Computed values

DFT-PBE gives wurtzite AlN (P63mc) (-1.2% uniaxial strain along [1-100]) a volume of 10.6 Å³ per atom. When unstrained AlN (P63mc) is measured, the volume is 10.43 Å³/atom (diffraction).
PBEsol+SOC predicts that cubic TaC (remark: doubtful) has a D(E) averaged from about 0.4 eV below to about 0.4 eV above E_F of 0.314 states/eV per atom.